{"compound": "TaSiC₂", "space_group": "Pm", "method": "GGA-PBE", "remark": "doubtful: it includes the strain energy of another functional's geometry", "formation energy [eV/atom]": 0.04}
{"compound": "LiAgO", "space_group": "I4/mmm", "system": "started as I-4m2", "method": "SevenNet-0 (machine-learned potential)", "volume [Å³/atom]": 13.9}
{"compound": "tetragonal hafnium(IV) oxide", "system": "+3% uniaxial strain along [100], other dimensions held", "method": "GGA-PBE", "mean distance to the nearest neighbour [Å]": 2.078, "shortest distance from Hf to its first shell of neighbours [Å]": 2.068, "longest distance from Hf to its first shell of neighbours [Å]": 2.098}
{"compound": "ordered W₀.₅Mo₀.₅O₃", "system": "isolated sheet", "method": "GGA-PBE", "remark": "doubtful", "ionization energy [eV]": 8.61}
{"compound": "Ta₂VC₃", "space_group": "P3̄m1", "system": "-2.4% uniaxial strain along [0001]", "method": "GGA-PBE", "density of states within about 0.2 eV of the Fermi level [states/eV per atom]": 0.413, "energy relative to the unstrained cell [meV/atom]": 8.388, "uniaxial stress, positive in tension [GPa]": -10.41}
{"compound": "ordered CdSe₀.₅Te₀.₅", "space_group": "R3m", "method": "SCAN", "remark": "doubtful: it includes the strain energy of another functional's geometry", "energy relative to the P3m1 structure [meV/atom]": -0.64}
{"compound": "PtNi₃Si₄", "space_group": "Pm", "system": "+1.5% biaxial strain in the (001) plane, other dimensions held", "method": "GFN1-xTB (tight binding)", "remark": "doubtful: it relaxed to a cell whose proportions differ from the given one's by over 8%", "energy relative to the unstrained cell [meV/atom]": 4.014, "mean in-plane stress, positive in tension [GPa]": 2.613}
{"compound": "NbMoS₄", "space_group": "P6̄m2", "system": "-0.5% uniaxial strain along [11-20]", "method": "PBE+D3(BJ)", "mean transverse strain [%]": 0.092}
{"compound": "scandium orthoaluminate (ScAlO₃)", "space_group": "R3c", "system": "-0.8% biaxial strain in the (0001) plane", "method": "PET-MAD-S 1.6 (machine-learned potential)", "energy relative to the unstrained cell [meV/atom]": 2.030, "mean in-plane stress, positive in tension [GPa]": -4.134}
{"compound": "KB2C6", "space_group": "Amm2", "system": "+1.5% uniaxial strain along [010], other dimensions held", "method": "GGA-PBE", "density of states within about 0.2 eV of the Fermi level [states/eV per atom]": 0.229, "uniaxial stress, positive in tension [GPa]": 5.460}
{"compound": "NbCoTe₂", "system": "isolated sheet, +1% biaxial strain in its plane", "method": "GGA-PBEsol", "lowest optical phonon at the zone centre (negative if imaginary) [cm⁻¹]": 35.31}
{"compound": "Ag₅NiSn₂", "space_group": "Pmm2", "system": "at 9 GPa", "method": "LDA", "longest distance from Sn to its first shell of neighbours [Å]": 2.930, "change in volume [%]": -5.925}
{"compound": "Ga2AlN3", "space_group": "P63mc", "method": "GGA-PBEsol", "volume [Å³/atom]": 11.1}
{"compound": "Ge₂Bi₂SeTe₄", "space_group": "Cm", "method": "GGA-PBEsol", "remark": "doubtful: the gap is so narrow that the bands may be crossed or inverted", "theoretical band gap [eV]": 0.06}
{"compound": "ZnCd3S4", "space_group": "Cm", "system": "+1% uniaxial strain along [001]", "method": "Stillinger-Weber (force field)", "energy relative to the unstrained cell [meV/atom]": 0.728, "uniaxial stress, positive in tension [GPa]": 0.963}
{"compound": "Al4Sb3As", "space_group": "P-43m", "method": "GGA-PBEsol", "remark": "doubtful", "mean electronic relative permittivity": 11.66, "long-wavelength refractive index (mean over directions)": 3.415}
{"compound": "La₂PdCuSi₄", "space_group": "Amm2", "method": "PET-OMat-S (machine-learned potential)", "formation energy [eV/atom]": -0.56}
{"compound": "BiRuO₃", "space_group": "R3m", "method": "SevenNet-l3i5 (machine-learned potential)", "bulk modulus [GPa]": 109}
{"compound": "ScGa₂AlO₆", "space_group": "R3", "method": "GGA-PBEsol", "bulk modulus [GPa]": 209}
{"compound": "diantimony trisulfide (Sb₂S₃)", "system": "isolated sheet, +2% uniaxial strain in its plane, at right angles to a shortest lattice vector, other dimensions held", "method": "LDA", "mean electron effective mass [m_e]": 0.21}
{"compound": "Ti₂InN MAX phase", "system": "-1.5% uniaxial strain along [11-20]", "method": "GGA-PBEsol", "theoretical band gap [eV]": 0.00, "observed": "unstrained Ti2InN (Cr2AlC type, P63/mmc): band gap = 0 eV (a metal, no gap)"}
{"compound": "ordered GaP₀.₅Sb₀.₅", "space_group": "P4̄m2", "method": "PET-OMAD-S (machine-learned potential)", "remark": "without LO-TO splitting", "highest zone-center phonon frequency [cm-1]": 319}
{"compound": "ordered In₀.₅Ga₀.₅N", "space_group": "P3m1", "method": "SevenNet-l3i5 (machine-learned potential)", "formation energy [eV/atom]": -0.16}
{"compound": "manganese monotelluride (MnTe)", "space_group": "P6₃/mmc", "system": "+3.6% biaxial strain in the (0001) plane", "method": "TPSS", "mean Fermi velocity [10⁵ m/s]": 2.836, "largest spin moment on one atom [μB]": 3.943, "observed": "MnTe (P63/mmc): ordered moment = 4.62 μB (for Mn, at 2 K, by neutron diffraction, on a single crystal)"}